FeCo₂Ni₃ (space group #12) / PET-OMat-S (machine-learned potential) / modulus of rigidity (Hill average) 89.38 GPa / Young's modulus E in the Hill approximation 231.9 GPa
RuNiSi₄ (space group #166) / PET-OMat-S (machine-learned potential) / modulus of rigidity (Hill average) 31.95 GPa / Young's modulus E in the Hill approximation 89.50 GPa / stiffness matrix element C11 185.2 GPa / stiffness matrix element C12 132.1 GPa / stiffness matrix element C13 124.0 GPa / stiffness matrix element C33 226.4 GPa
In₂Ga₃N₅ (space group #160) / PET-OMat-S (machine-learned potential) / modulus of rigidity (Hill average) 76.60 GPa / Young's modulus E in the Hill approximation 194.4 GPa / stiffness matrix element C11 254.8 GPa / stiffness matrix element C12 82.24 GPa / stiffness matrix element C13 69.50 GPa / stiffness matrix element C33 312.2 GPa
MgZnSnO₄ (space group #51) / MACE-MPA-0 (machine-learned potential) / modulus of rigidity (Hill average) 54.45 GPa / Young's modulus E in the Hill approximation 144.0 GPa / VRH Poisson's ratio 0.323 / longitudinal sound speed in the polycrystalline material 6.222 km s⁻¹ / polycrystalline transverse sound velocity 3.184 km s⁻¹ / θD from the mean sound velocity 463.5 K
SrCaHf₂O₆ (space group #123) / SevenNet-0+D3(BJ) (machine-learned potential) / modulus of rigidity (Hill average) 88.82 GPa / Young's modulus E in the Hill approximation 226.9 GPa / stiffness matrix element C11 352.9 GPa / stiffness matrix element C12 81.04 GPa / stiffness matrix element C13 77.60 GPa / stiffness matrix element C33 348.3 GPa
TiSn2SiO8 (space group Cmm2) / MACE-MPA-0 (machine-learned potential) / modulus of rigidity (Hill average) 111.8 GPa / Young's modulus E in the Hill approximation 282.6 GPa / VRH Poisson's ratio 0.264 / longitudinal sound speed in the polycrystalline material 7.859 km s⁻¹ / polycrystalline transverse sound velocity 4.448 km s⁻¹ / θD from the mean sound velocity 666.1 K
Sr₂ZrTiO₆ (space group #38) / MACE-MPA-0+D3(BJ) (machine-learned potential) / modulus of rigidity (Hill average) 60.17 GPa / Young's modulus E in the Hill approximation 157.1 GPa / VRH Poisson's ratio 0.305 / longitudinal sound speed in the polycrystalline material 6.524 km s⁻¹ / polycrystalline transverse sound velocity 3.454 km s⁻¹ / θD from the mean sound velocity 482.6 K
Co₇Ir₃ (space group #156) / PET-OMat-S (machine-learned potential) / modulus of rigidity (Hill average) 111.4 GPa / Young's modulus E in the Hill approximation 281.0 GPa / stiffness matrix element C11 376.5 GPa / stiffness matrix element C12 125.1 GPa / stiffness matrix element C13 104.5 GPa / stiffness matrix element C33 349.4 GPa
Sn4SSeTe2 (space group P2/m) / PBE (remark: doubtful) / modulus of rigidity (Hill average) 27.93 GPa / Young's modulus E in the Hill approximation 69.63 GPa / VRH Poisson's ratio 0.247 / longitudinal sound speed in the polycrystalline material 3.740 km s⁻¹ / polycrystalline transverse sound velocity 2.169 km s⁻¹ / θD from the mean sound velocity 232.2 K
SrPd₂AsGe (space group #107) / PET-MAD-S 1.6 (machine-learned potential) / modulus of rigidity (Hill average) 33.17 GPa / Young's modulus E in the Hill approximation 87.49 GPa / stiffness matrix element C11 131.8 GPa / stiffness matrix element C12 33.52 GPa / stiffness matrix element C13 69.63 GPa / stiffness matrix element C33 121.1 GPa
Gd₂O₃ (space group #115) / PET-OMat-S (machine-learned potential) / modulus of rigidity (Hill average) 42.98 GPa / Young's modulus E in the Hill approximation 113.2 GPa / stiffness matrix element C11 171.6 GPa / stiffness matrix element C12 92.04 GPa / stiffness matrix element C13 54.11 GPa / stiffness matrix element C33 184.5 GPa [measured: Gd2O3 (monoclinic, C2/m): shear modulus = 58 GPa (polycrystal, 293 K, zero porosity, read from graph); Gd2O3 (phase not stated): Young's modulus = 124 GPa (ceramic, containing about 2% Tb, sintered at 1500 C)]
Zn₂SeTe (space group #160) / Stillinger-Weber (force field) / modulus of rigidity (Hill average) 32.72 GPa / Young's modulus E in the Hill approximation 86.13 GPa / stiffness matrix element C11 133.8 GPa / stiffness matrix element C12 61.87 GPa / stiffness matrix element C13 49.15 GPa / stiffness matrix element C33 118.8 GPa
Ba₂CaWO₆ (space group #87) / PBE / modulus of rigidity (Hill average) 21.22 GPa / Young's modulus E in the Hill approximation 59.86 GPa / stiffness matrix element C11 181.9 GPa / stiffness matrix element C12 74.41 GPa / stiffness matrix element C13 68.70 GPa
InAlBi₂ (space group #160) / PBE+D3 / modulus of rigidity (Hill average) 18.13 GPa / Young's modulus E in the Hill approximation 47.03 GPa / stiffness matrix element C11 65.69 GPa / stiffness matrix element C12 27.13 GPa / stiffness matrix element C13 22.76 GPa / stiffness matrix element C33 70.70 GPa
In₂GaAlO₆ (space group #187) / MACE-MPA-0 (machine-learned potential) / modulus of rigidity (Hill average) 77.39 GPa / Young's modulus E in the Hill approximation 201.2 GPa / stiffness matrix element C11 255.0 GPa / stiffness matrix element C12 135.4 GPa / stiffness matrix element C13 114.8 GPa / stiffness matrix element C33 269.1 GPa
Fe₇PtPd₆ (space group #123) / EAM (force field) / modulus of rigidity (Hill average) 55.86 GPa / Young's modulus E in the Hill approximation 151.8 GPa / stiffness matrix element C11 275.4 GPa / stiffness matrix element C12 109.3 GPa / stiffness matrix element C13 161.0 GPa / stiffness matrix element C33 202.3 GPa
Co7Cu3 (space group P3m1) / EAM (force field) / modulus of rigidity (Hill average) 63.39 GPa / Young's modulus E in the Hill approximation 167.9 GPa / stiffness matrix element C11 248.2 GPa / stiffness matrix element C12 135.6 GPa / stiffness matrix element C13 90.95 GPa / stiffness matrix element C33 299.3 GPa
Sc₄AlN₅ (space group #166) / MACE-MPA-0+D3(BJ) (machine-learned potential) / modulus of rigidity (Hill average) 162.9 GPa / Young's modulus E in the Hill approximation 393.5 GPa / stiffness matrix element C11 450.7 GPa / stiffness matrix element C12 125.2 GPa / stiffness matrix element C13 96.74 GPa / stiffness matrix element C33 479.0 GPa
RbSr₃AsSe₂ (space group #123) / PET-OMat-S (machine-learned potential) / modulus of rigidity (Hill average) 15.31 GPa / Young's modulus E in the Hill approximation 38.83 GPa / stiffness matrix element C11 58.74 GPa / stiffness matrix element C12 5.10 GPa / stiffness matrix element C13 9.64 GPa / stiffness matrix element C33 92.07 GPa
Hf₂IrAgSn₂ (space group #160) / PET-OMat-S+D3(BJ) (machine-learned potential) / modulus of rigidity (Hill average) 51.07 GPa / Young's modulus E in the Hill approximation 134.7 GPa / stiffness matrix element C11 198.1 GPa / stiffness matrix element C12 88.82 GPa / stiffness matrix element C13 85.92 GPa / stiffness matrix element C33 197.3 GPa
FeCoNi (space group #156) / MACE-MPA-0 (machine-learned potential) / modulus of rigidity (Hill average) 65.65 GPa / Young's modulus E in the Hill approximation 173.6 GPa / stiffness matrix element C11 278.4 GPa / stiffness matrix element C12 114.3 GPa / stiffness matrix element C13 92.30 GPa / stiffness matrix element C33 309.9 GPa [measured: FeCoNi (alloy, Fm-3m): Young's modulus = 174 GPa (isotropic average from single-crystal sound velocities); FeCoNi (Fm-3m): shear modulus = 60 GPa (polycrystal)]
InGa₂Al₃Sb₆ (space group #157) / PBE / modulus of rigidity (Hill average) 26.65 GPa / Young's modulus E in the Hill approximation 66.90 GPa / stiffness matrix element C11 85.29 GPa / stiffness matrix element C12 29.91 GPa / stiffness matrix element C13 20.54 GPa
Au₂AgIn (space group #187) / PET-OMat-S (machine-learned potential) / modulus of rigidity (Hill average) 12.64 GPa / Young's modulus E in the Hill approximation 35.70 GPa / stiffness matrix element C11 67.52 GPa / stiffness matrix element C12 61.59 GPa / stiffness matrix element C13 54.47 GPa / stiffness matrix element C33 177.2 GPa
NiCuSnBi (space group #25) / PET-OMat-S (machine-learned potential) / modulus of rigidity (Hill average) 33.80 GPa / Young's modulus E in the Hill approximation 88.93 GPa / VRH Poisson's ratio 0.316 / longitudinal sound speed in the polycrystalline material 3.616 km s⁻¹ / polycrystalline transverse sound velocity 1.877 km s⁻¹ / θD from the mean sound velocity 232.5 K
GaAl₆P₇ (space group #160) / MACE-MPA-0+D3(BJ) (machine-learned potential) / modulus of rigidity (Hill average) 43.05 GPa / Young's modulus E in the Hill approximation 112.8 GPa / stiffness matrix element C11 169.2 GPa / stiffness matrix element C12 70.64 GPa / stiffness matrix element C13 57.58 GPa / stiffness matrix element C33 180.1 GPa
NaLiTa₂O₆ (space group #146) / MACE-MPA-0 (machine-learned potential) / modulus of rigidity (Hill average) 70.68 GPa / Young's modulus E in the Hill approximation 172.7 GPa / stiffness matrix element C11 200.6 GPa / stiffness matrix element C12 41.08 GPa / stiffness matrix element C13 60.79 GPa / stiffness matrix element C33 206.3 GPa
MgZnGe₂O₆ (space group #146) / MACE-MPA-0 (machine-learned potential) / modulus of rigidity (Hill average) 96.79 GPa / Young's modulus E in the Hill approximation 246.4 GPa / stiffness matrix element C11 340.6 GPa / stiffness matrix element C12 133.4 GPa / stiffness matrix element C13 98.32 GPa / stiffness matrix element C33 297.6 GPa
TiNbSi2 (space group P4/mmm) / PET-MAD-S 1.6 (machine-learned potential) / modulus of rigidity (Hill average) 47.68 GPa / Young's modulus E in the Hill approximation 127.4 GPa / stiffness matrix element C11 201.7 GPa / stiffness matrix element C12 165.1 GPa / stiffness matrix element C13 23.37 GPa / stiffness matrix element C33 336.6 GPa
Co2AgSn (space group Fm-3m) / PET-OMat-S (machine-learned potential) (remark: not the ground state) / modulus of rigidity (Hill average) 46.64 GPa / Young's modulus E in the Hill approximation 125.9 GPa / stiffness matrix element C11 161.8 GPa / stiffness matrix element C12 128.8 GPa / stiffness matrix element C44 90.44 GPa / VRH Poisson's ratio 0.350
ZrTaC (space group #160) / SevenNet-0 (machine-learned potential) / modulus of rigidity (Hill average) 52.26 GPa / Young's modulus E in the Hill approximation 143.8 GPa / stiffness matrix element C11 293.2 GPa / stiffness matrix element C12 144.3 GPa / stiffness matrix element C13 146.9 GPa / stiffness matrix element C33 280.9 GPa
AlB₂N₂P (space group #156) / MACE-MPA-0 (machine-learned potential) / modulus of rigidity (Hill average) 74.23 GPa / Young's modulus E in the Hill approximation 198.9 GPa / stiffness matrix element C11 275.3 GPa / stiffness matrix element C12 186.6 GPa / stiffness matrix element C13 124.5 GPa / stiffness matrix element C33 457.5 GPa
SrPdO₂ (space group #123) / MACE-MPA-0 (machine-learned potential) / modulus of rigidity (Hill average) 47.84 GPa / Young's modulus E in the Hill approximation 123.1 GPa / stiffness matrix element C11 231.9 GPa / stiffness matrix element C12 118.7 GPa / stiffness matrix element C13 43.77 GPa / stiffness matrix element C33 100.5 GPa